Computed values

Formula	Symmetry	Case	experimental value	Theory	Remark	Result
tetragonal Na4IrO4	No. 87	[110] axis strained uniaxially by -1.2%	-	PBE	-	cell volume per atom 13.8 Å³/atom
cubic Lu2AgTl	No. 225	at 4.5 gigapascals	-	PBEsol	without LO-TO splitting	ω_max(Γ) 115 cm⁻¹
trigonal V2CN	No. 164	antiferromagnetic order between adjacent (10-10) planes	-	PBEsol	-	cell volume per atom 8.7 Å³/atom
cubic lead zirconate	No. 221	optimized from Pm-3m input geometry	-	PBE	-	E − E(P4mm) 38.23 meV atom⁻¹
tetragonal BaAlS2F	No. 123	-	-	LDA	-	elastic stiffness c44 69.44 GPa
monoclinic TaVO5	No. 11	-	TaVO5 (Pnma): volume = 16.19 Å³/atom (diffraction)	PBEsol	-	cell volume per atom 12.8 Å³/atom
tetragonal Fe4Co3Pd	No. 123	ordered P4/mmm structure with 50% unlike-atom pairs	-	LDA	-	magnetic moment 1.14 μB/atom
trigonal Ge3Si2C3	No. 156	-	-	PBE	-	density of states N(E) averaged over approximately EF ± 0.2 eV 0.199 states/eV per atom
cubic AgSn3	No. 221	-	-	r2SCAN+D3(BJ)	-	theoretical Eg 0.00 eV
tetragonal TiMoIr3Co3	No. 115	-	-	PBE	-	cell volume per atom 13.2 Å³/atom
PtBi2	I4/mmm	+2% biaxial strain in the (001) plane	unstrained PtBi2 (Pa-3): volume = 25.08 Å³/atom (diffraction)	r2SCAN+rVV10	-	cell volume per atom 25.3 Å³/atom
cubic Ba2ZrPbO6	No. 225	at 5 gigapascals	-	B3LYP	-	theoretical Eg 4.25 eV
Hf2Nb2CN3	Pm	-0.75% biaxial strain in the (001) plane	-	r2SCAN	-	longest N–neighbour distance in the first coordination sphere 2.415 Å; strain along the (001) plane normal 0.542 %
orthorhombic SrY2CoO5	No. 71	spin polarisation off	-	PBEsol	-	cell volume per atom 12.6 Å³/atom
monoclinic LaPb2TaO6	No. 12	(001) biaxial strain, ε = +1.2%	-	PBEsol	-	me* 0.35 m_e
orthorhombic InAl2N3	No. 36	fixed YAl2N3 cell	-	PBEsol	-	mean nearest-neighbour (NN) spacing 1.964 Å; average In-site bond length (4 nearest neighbors) 2.197 Å
hexagonal ordered W0.75Mo0.25S2	No. 187	-	-	vdW-DF-cx	-	E_form -1.05 eV per atom
tetragonal HfZrTa2O8	No. 115	fixed HfZrTi2O8 cell	-	PBE	doubtful	density of states N(E) averaged over approximately EF ± 0.4 eV 0.583 states/eV per atom
TaNbO5	P21/m	-3% biaxial strain in the (001) plane	-	PBEsol	-	theoretical Eg^dir 2.309 eV
Mg2Si	Fm-3m	-	shear modulus = 47.6 GPa (single crystal, isotropic average of measured single-crystal elastic constants), Young's modulus = 120 GPa (antifluorite), C11 = 121 GPa, C12 = 22 GPa, C44 = 46.4 GPa, Poisson's ratio = 0.18	PBEsol	-	Hill shear modulus 46.25 GPa; modulus of elasticity (Hill average) 109.0 GPa; elastic stiffness c11 119.1 GPa; elastic stiffness c12 25.21 GPa; elastic stiffness c44 45.80 GPa; VRH Poisson's ratio 0.178
orthorhombic GaAl2P2Sb	No. 44	-	-	PBEsol	-	me* 0.16 m_e
Li2VSe2	P-4m2	no spin	-	LDA	-	cell volume per atom 18.6 Å³/atom
monoclinic PtWSe4	No. 10	-	-	rev-vdW-DF2	-	density of states N(E) averaged over approximately EF ± 0.2 eV 0.538 states/eV per atom
lonsdaleite (carbon)	-	-	C (diamond, Fd-3m): highest zone-centre phonon = 1332 cm⁻¹ (single crystal, Raman)	r2SCAN	without LO-TO splitting	ω_max(Γ) 1329 cm⁻¹
MoReSe4	-	2D slab, fixed MoReS4 cell	-	PBE	-	vacuum work function 4.16 eV
L12 Zr3Al	-	-	density = 5.971 g/cm³ (X-ray density), a = 4.372 Å (Cu3Au type)	PBE	-	crystallographic density Dx 5.938 g cm⁻³; mean nearest-neighbour (NN) spacing 3.098 Å; unit-cell edge length a 4.381 Å; average Zr-site bond length (12 nearest neighbors) 3.098 Å
YLuTa2O8	P2	-	-	PBE	-	hole effective mass mh* harmonically averaged over directions 1.792 m_e
orthorhombic ordered Mg0.5Cd0.5F2	No. 65	(010) biaxial strain, ε = -3%	-	LDA	-	lowest Γ-point phonon frequency excluding acoustic modes (imaginary reported as negative) -92.64 cm⁻¹
tetragonal ordered Sn0.5Ge0.5O	No. 129	(001) biaxial strain, ε = -0.75%	-	rev-vdW-DF2	-	strain energy Es 1.320 meV atom⁻¹; mean in-plane stress (negative in compression) -1.526 GPa
zincblende gallium nitride	-	-	GaN (P63mc): volume = 11.52 Å³/atom (diffraction)	TPSS	-	cell volume per atom 11.6 Å³/atom
monoclinic In2GaAl3As6	No. 8	-	-	PBE	-	E_form -0.36 eV per atom
SnHgSeTe	Pmm2	+4.5% uniaxial strain along [010]	-	PBEsol	doubtful	strain energy Es 13.04 meV atom⁻¹